Task: estimate the r²SCAN result for Al4ZrC4 in P-3m1 (at p = 4 GPa).
Answer: atomic volume 11.6 Å³ per atom

Q: What does GGA-PBE give for a nanosheet of Ge2CrWTe6?
A: The calculated Eg is 0.00 eV.

Q: What does GFN1-xTB (tight binding) give for ZrSi5N8 in R-3m (remark: doubtful)?
A: The effective mass of electrons is 2.59 mₑ.

Task: estimate the SevenNet-l3i5 (machine-learned potential) result for ordered Sn0.25Si0.75C in Amm2 (+1.6% uniaxial deformation along [100]).
Answer: strain energy per atom 2.837 meV atom⁻¹ and uniaxial stress (+ tensile, − compressive) 4.793 GPa

Task: estimate the GW (G₀W₀@PBE) result for KI in Fm-3m.
Answer: calculated Eg 6.16 eV
As measured, KI (Fm-3m) has a band gap of 6.32 eV (from Wannier series limit, n=1 and 2 lines, optical exciton series).

Task: estimate the MACE-MPA-0 (machine-learned potential) result for WN in P63/mmc.
Answer: lowest zone-centre optic mode frequency (negative when imaginary) 116.8 cm^-1

Task: estimate the revPBE result for alpha-Zr (+1% uniaxial deformation along [0001]).
Answer: electronic density of states near the Fermi level (within about 0.2 eV) 1.038 states/eV per atom and avg. Fermi velocity vF 2.857 10⁵ m/s

Q: What does BLYP give for a nanosheet of VSnS4?
A: The calculated Eg is 0.00 eV.

Q: What does PET-OMAD-S (machine-learned potential) give for Be3Zn3S4Se2 in Cm (+0.5% uniaxial strain along [001])?
A: The strain energy per atom is 0.160 meV atom⁻¹ and the uniaxial stress (+ tensile, − compressive) is 0.579 GPa.

Q: What does GGA-PBE give for HfNb3S8 in C2/m (remark: doubtful: it includes the strain energy of another functional's geometry)?
A: The configurational energy (P-3m1 ordering taken as zero) is 0.184 meV atom⁻¹.

Task: estimate the GGA-PBEsol result for fct CoPt (at p = 6 GPa).
Answer: atomic volume 12.6 Å³ per atom
As measured, CoPt (P4/mmm) at ambient pressure has a volume of 13.34 Å³/atom (diffraction).

Q: What does GGA-PBE give for Cu2NiSn in Pmmn (ε_biax = +4.5% in the (001) plane, all other strains zero)?
A: The calculated Eg is 0.00 eV.

Task: estimate the SCAN result for Al3AsSb2 in I-4m2.
Answer: atomic volume 27.1 Å³ per atom

Task: estimate the GGA-PBEsol result for Cd2HgZn3S6 in P3m1.
Answer: atomic volume 22.0 Å³ per atom

Task: estimate the GGA-PBE result for CdHgBe3Se5 in Imm2 (+2.4% uniaxial deformation along [100]).
Answer: atomic volume 22.1 Å³ per atom

Task: estimate the PBE+D4 result for InGaN2 in P-4m2 (+0.5% biaxial strain in the (001) plane).
Answer: calculated Eg 0.30 eV
Measurements on In0.5Ga0.5N (alloy, wurtzite, P63mc) find a band gap of 1.75 eV (film, 295 K, optical absorption).

Task: estimate the r²SCAN result for ordered In0.8Al0.2As in R3m (remark: doubtful: it includes the strain energy of another functional's geometry).
Answer: formation energy from the elements -0.42 eV atom⁻¹

Task: estimate the GGA-PBE result for KLaZrTiO6 in P2/m (remark: doubtful).
Answer: direction-averaged hole mass mh (harmonic mean) 1.458 mₑ

Task: estimate the MACE-MPA-0 (machine-learned potential) result for HfTiNi2Si4 in Pm (+2% uniaxial strain along [100]).
Answer: atomic volume 14.3 Å³ per atom

Task: estimate the mBJ result for Sr2TiSnO6 in I4/m.
Answer: calculated Eg 3.43 eV

Q: What does optB88-vdW give for fcc Mg?
A: The electronic density of states near the Fermi level (within about 0.2 eV) is 0.486 states/eV per atom, the avg. Fermi velocity vF is 11.11 10⁵ m/s, the Voigt–Reuss–Hill shear modulus is 13.94 GPa, the Young's modulus (Voigt–Reuss–Hill average) is 36.52 GPa, the elastic tensor component C11 is 44.13 GPa and the elastic tensor component C12 is 26.01 GPa.
Measurements on Mg (P63/mmc) find a shear modulus of 17.3 GPa (single crystal, Hill average of measured single-crystal constants). Measurements on Mg (hexagonal, P63/mmc) find a Young's modulus of 45 GPa.

Task: estimate the WC result for NbVN2 in Pmm2 (under biaxial strain of +2.25% in the (001) plane).
Answer: electronic density of states near the Fermi level (within about 0.2 eV) 0.128 states/eV per atom, strain energy per atom 21.73 meV atom⁻¹ and mean in-plane stress (negative in compression) 15.68 GPa

Task: estimate the MACE-MPA-0 (machine-learned potential) result for TaW7 in Cmmm.
Answer: lowest zone-centre optic mode frequency (negative when imaginary) 47.18 cm^-1

Q: What does SCAN give for ordered Sn0.4Si0.6 in Cm (under biaxial strain of +1% in the (001) plane) (remark: doubtful: the gap is so narrow that the bands may be crossed or inverted)?
A: The calculated smallest valence-to-conduction band gap at the same k-point is 0.165 eV.